DFT results

crystal & symmetry & case & method & remark & result & expt. \\
\hline
Sc$_2$LuAlO$_6$ & R3 & - & DFT (PBE) & - & formation energy -3.3 eV/atom & - \\
boron monoarsenide & P$\bar{6}$m2 & - & rev-vdW-DF2 & - & theoretical smallest valence-to-conduction band gap at the same k-point 0.667 eV & BAs (zinc blende, F-43m): smallest direct gap 4.12 eV (300 K, spectroscopic ellipsometry) \\
CdZn$_2$Al$_2$O$_6$ & R3m & - & SevenNet-0 (machine-learned potential) & without LO-TO splitting & maximum zone-center phonon frequency (no LO-TO splitting) 664 cm⁻¹ & - \\
beta-molybdenum(IV) telluride & - & - & r²SCAN+rVV10 & - & N(E) within ~0.4 eV of E$_F$ 0.312 states/eV per atom & - \\
Ru$_6$PtNiSi$_4$ & Pm & - & PET-OMat-S (machine-learned potential) & without LO-TO splitting & maximum zone-center phonon frequency (no LO-TO splitting) 371 cm⁻¹ & - \\
TaNbP$_2$ & Imm2 & +3% uniaxial deformation along [010] & DFT-LDA & - & theoretical bandgap 0.0 eV & - \\
lithium nickel dioxide & C2/m & (100)-plane biaxial strain: +1.5% & DFT (PBEsol) & doubtful & lattice constant a 5.091 Å; avg. NN distance r$_{NN}$ 1.947 Å; min. Ni–1NN distance 1.898 Å; longest Ni–X distance (X = first-shell neighbor) 2.093 Å; relative change in the (100) interplanar spacing -1.044 % & - \\
V$_2$CN & P4/mmm & - & vdW-DF-C09 & without LO-TO splitting & maximum zone-center phonon frequency (no LO-TO splitting) 620 cm⁻¹ & - \\